| compound | symmetry | system | theory | result | measured |
|---|---|---|---|---|---|
| Mo1 Se1 Te1 | P63mc, no. 186 | - | rVV10 | lattice parameter a 3.477 Å; unit-cell parameter c 13.63 Å; theoretical density 7.040 g/cc; average nearest-neighbor distance 2.642 Å | - |
| IrCoNi2Si4 | Pm | -1.2% biaxial strain in the (001) plane | GGA-PBEsol | lattice parameter a 5.184 Å; unit-cell parameter b 3.205 Å; unit-cell parameter c 5.884 Å; theoretical density 8.168 g/cc; average nearest-neighbor distance 2.285 Å; shortest Si nearest-neighbour distance 2.239 Å | - |
| Au3 Co3 Sn2 | P-6m2, no. 187 | +3% (0001) biaxial strain | GGA-PBEsol | lattice parameter a 5.968 Å; unit-cell parameter c 4.150 Å; theoretical density 13.04 g/cc; average nearest-neighbor distance 2.671 Å; shortest Sn nearest-neighbour distance 2.616 Å; distance from tin to the furthest atom in its first coordination sphere 2.987 Å | - |
| ordered Si0.5Ge2.5N4 | I-4, no. 82 | +0.75% (001) biaxial strain | GGA-PBEsol | lattice parameter a 6.848 Å; unit-cell parameter c 6.684 Å; theoretical density 5.332 g/cc; average nearest-neighbor distance 1.817 Å; shortest Ge nearest-neighbour distance 1.845 Å; distance from germanium to the furthest atom in its first coordination sphere 1.877 Å | - |
| ordered TiSi0.625Ge0.375 | P2/m, no. 10 | - | GGA-PBEsol | lattice parameter a 4.326 Å; unit-cell parameter b 3.616 Å; unit-cell parameter c 15.10 Å; theoretical density 5.227 g/cc; average nearest-neighbor distance 2.602 Å; lattice angle β of the conventional cell 94.35 deg | - |
| O4 Sn1 Zr1 | C2, no. 5 | +1% (001) biaxial strain | r²SCAN | lattice parameter a 10.62 Å; unit-cell parameter b 5.788 Å; unit-cell parameter c 9.842 Å; theoretical density 3.013 g/cc; average nearest-neighbor distance 1.944 Å; shortest Zr nearest-neighbour distance 1.953 Å | - |
| Al1 B3 N4 | Imm2, no. 44 | 1.5 GPa | PBE+D3(BJ) | lattice parameter a 2.633 Å; unit-cell parameter b 12.71 Å; unit-cell parameter c 4.699 Å; theoretical density 2.437 g/cc; average nearest-neighbor distance 1.497 Å; shortest Al nearest-neighbour distance 1.659 Å | - |
| Mg1 Na1 Sb1 | P4/nmm, no. 129 | -3.6% (001) biaxial strain | GGA-PBE | lattice parameter a 4.490 Å; unit-cell parameter c 7.855 Å; theoretical density 3.546 g/cc; average nearest-neighbor distance 2.999 Å; shortest Mg nearest-neighbour distance 2.885 Å; distance from magnesium to the furthest atom in its first coordination sphere 3.601 Å | unstrained Mg1 Na1 Sb1 (P4/nmm): a = 4.653 Å |
| Fe1 Mg3 O8 Si2 | Pmc21, no. 26 | -1% (001) biaxial strain | r²SCAN | lattice parameter a 5.956 Å; unit-cell parameter b 4.702 Å; unit-cell parameter c 10.32 Å; theoretical density 3.595 g/cc; average nearest-neighbor distance 1.748 Å; shortest Mg nearest-neighbour distance 2.036 Å | - |
| TiMoCo | Ima2 | - | GGA-PBEsol | lattice parameter a 4.797 Å; unit-cell parameter b 5.843 Å; unit-cell parameter c 5.874 Å; theoretical density 8.180 g/cc; average nearest-neighbor distance 2.470 Å; shortest Mo nearest-neighbour distance 2.507 Å | - |
| 21R-SiC | - | -2% [1-100] uniaxial strain | GGA-PBEsol | lattice parameter a 3.038 Å; unit-cell parameter c 52.98 Å; theoretical density 3.261 g/cc; average nearest-neighbor distance 1.867 Å; shortest Si nearest-neighbour distance 1.867 Å; distance from silicon to the furthest atom in its first coordination sphere 1.892 Å | unstrained SiC (21R, R3m): a = 3.08, c = 52.89 Å; unstrained SiC (phase not stated): density = 3200 kg/m³ (filament) |
| O4 Ta1 Ti1 | P-421m, no. 113 | -0.75% (001) biaxial strain | r²SCAN | lattice parameter a 4.675 Å; unit-cell parameter c 6.184 Å; theoretical density 7.195 g/cc; average nearest-neighbor distance 1.968 Å; shortest Ti nearest-neighbour distance 1.969 Å; distance from titanium to the furthest atom in its first coordination sphere 2.104 Å | - |
| Sr3Ru2SnO9 | Cmmm | +1.5% biaxial strain in the (001) plane | GGA-PBE | lattice parameter a 5.775 Å; unit-cell parameter b 17.30 Å; unit-cell parameter c 3.988 Å; theoretical density 6.064 g/cc; average nearest-neighbor distance 2.171 Å; shortest Sn nearest-neighbour distance 1.994 Å | - |
| Ga4PAs3 | Pc | +2% biaxial strain in the (010) plane | GGA-PBEsol | lattice parameter a 6.998 Å; unit-cell parameter b 7.847 Å; unit-cell parameter c 6.997 Å; theoretical density 4.900 g/cc; average nearest-neighbor distance 2.422 Å; shortest As nearest-neighbour distance 2.445 Å | - |
| As2 Sb2 Se1 Te5 | Pm, no. 6 | - | PBE+D3(BJ) | lattice parameter a 7.124 Å; unit-cell parameter b 4.124 Å; unit-cell parameter c 9.894 Å; theoretical density 6.525 g/cc; average nearest-neighbor distance 2.856 Å; lattice angle β of the conventional cell 103.6 deg | - |
| Co1 Mn1 Zn12 | Cmmm, no. 65 | - | GGA-PBE | lattice parameter a 6.659 Å; unit-cell parameter b 7.984 Å; unit-cell parameter c 7.942 Å | - |